First-principles data

Crystal	Space group	Case	measured	Theory	Remark	Result
cubic potassium tantalum oxide	-	-	volume = 12.69 Å³/atom (298 K, diffraction)	rev-vdW-DF2	-	V/N 12.7 A^3/atom
VNbC	P3m1	on the lattice of TaNbC	-	PET-OMAD-S (machine-learned potential)	-	B0 120 GPa
Cu2LiP2	I4/mmm	-	-	rev-vdW-DF2	-	calculated electronic band gap 0.00 eV
fluorite cadmium(II) fluoride	-	+1.6% (001) biaxial strain, out-of-plane dimension fixed	unstrained CdF2 (Fm-3m): smallest direct gap = 8.4 eV	MS2	-	calculated minimum direct band gap 3.716 eV
AuBiCa	F-43m	-	-	LDA	-	density of states within about 0.2 eV of the Fermi energy 0.116 states/eV per atom
NaO2Tl	R-3m	-	-	PBEsol	-	lowest ω_opt(Γ) (< 0 if imaginary) 132.3 1/cm; isotropic average of the lattice thermal conductivity tensor at 300 K 5.386 W/mK; basal-plane (⊥ c) lattice thermal conductivity at T = 300 K 6.292 W/mK; c-axis lattice thermal conductivity at 300 K 3.574 W/mK; average lattice thermal conductivity of the isotopically pure crystal at 300 K 5.392 W/mK
zinc-blende aluminum arsenide	-	under uniaxial strain of -3% in the [111] direction	unstrained AlAs (zinc blende, F-43m): smallest direct gap = 3.03 eV (300 K)	HSE06@PBE	-	calculated minimum direct band gap 2.642 eV
hcp zirconium	-	under biaxial strain of +1% in the (0001) plane	-	CHGNet 0.3.0 (machine-learned potential)	-	strain energy per atom 1.208 meV per atom; mean in-plane stress (negative in compression) 0.802 GPa
calcite-type scandium borate	R-3c	P = 1.5 GPa	-	HSE06	-	calculated electronic band gap 6.41 eV
cubic cadmium telluride	-	under uniaxial strain of -3% in the [111] direction	unstrained CdTe (zincblende, F-43m): band gap = 1.56 eV (300 K)	PBE0	-	calculated minimum direct band gap 2.039 eV
AgAlCu	F-43m	-	-	EAM (force field)	without LO-TO splitting	highest-frequency Γ mode without LO–TO splitting 228 1/cm
oldhamite (calcium sulphide)	-	-	smallest direct gap = 5.34 eV (NaCl structure, 2 K, at X)	GW (G₀W₀@LDA)	-	calculated minimum direct band gap 5.008 eV
LaCuSi	P63/mmc	-	-	PBEsol	doubtful	density of states within about 0.2 eV of the Fermi energy 0.475 states/eV per atom
NaNCO	R3m	-1.5% biaxial strain in the (0001) plane	-	PBEsol	-	electron effective mass m* 0.64 m0
PdSiTi	P4/nmm	-	-	PBEsol	-	calculated electronic band gap 0.00 eV
hexagonal diamond silicon	-	-	-	vdW-DF-cx	-	ΔE vs. the cubic diamond phase 12.74 meV per atom
RbSe2	I4/mmm	-	-	PBEsol	doubtful: the cell is unstable against strain in DFT	c11 20.96 GPa; c12 21.45 GPa; c13 2.54 GPa; c33 41.22 GPa; c44 -25.25 GPa
Mo3Ti	P4/mmm	-	-	r2SCAN	-	density of states within about 0.2 eV of the Fermi energy 0.697 states/eV per atom; ⟨vF⟩ 5.793 10⁵ m/s; Voigt–Reuss–Hill shear modulus 90.50 GPa; Young's modulus (Voigt–Reuss–Hill average) 239.2 GPa; c11 393.9 GPa; c12 152.6 GPa
fluorite-type CoSi2	Fm-3m	-	-	PBE	-	lowest ω_opt(Γ) (< 0 if imaginary) 324.8 1/cm
rock-salt lead(II) telluride	Fm-3m	under biaxial strain of +1.5% in the (001) plane	unstrained PbTe (altaite, Fm-3m): density = 8.16 g/cm³ (293 K)	PBEsol	-	mass per unit volume 8.077 g/cm³; average nearest-neighbour interatomic distance 3.218 Å; distance from tellurium to the closest atom in its first coordination shell 3.218 Å; longest Te bond length in the first coordination shell 3.270 Å; strain component in the direction normal to (001) -0.114 %
xenotime yttrium orthophosphate	I41/amd	-	-	LDA	-	formation enthalpy -3.36 eV per atom
TaRuRhAl	P4mm	-	-	PET-OMat-S (machine-learned potential)	without LO-TO splitting	highest-frequency Γ mode without LO–TO splitting 331 1/cm
tetragonal diplatinum silicide	-	under biaxial strain of +3% in the (001) plane	unstrained Pt2Si (tetragonal, I4/mmm): a = 3.933, c = 5.91 Å; unstrained Pt2Si (α, ZrH2 type, I4/mmm): density = 15.196 g/cm³ (at 34 at.% Si, X-ray density)	PBEsol	-	unit cell dimension a 4.046 Å; cell length c 5.589 Å; mass per unit volume 15.18 g/cm³; average nearest-neighbour interatomic distance 2.459 Å; distance from platinum to the closest atom in its first coordination shell 2.459 Å; longest Pt bond length in the first coordination shell 2.861 Å
fluorite calcium fluoride	-	under biaxial strain of -1.5% in the (001) plane	unstrained CaF2 (fluorite, Fm-3m): thermal conductivity = 9.7 W/(m K) (300 K), thermal conductivity = 10 W/(m K) (273 K), thermal conductivity = 9.5 W/(m K) (298 K, natural)	PBEsol	-	lowest ω_opt(Γ) (< 0 if imaginary) 267.8 1/cm; isotropic average of the lattice thermal conductivity tensor at 300 K 11.75 W/mK; basal-plane (⊥ c) lattice thermal conductivity at T = 300 K 11.81 W/mK; c-axis lattice thermal conductivity at 300 K 11.63 W/mK; average lattice thermal conductivity of the isotopically pure crystal at 300 K 11.82 W/mK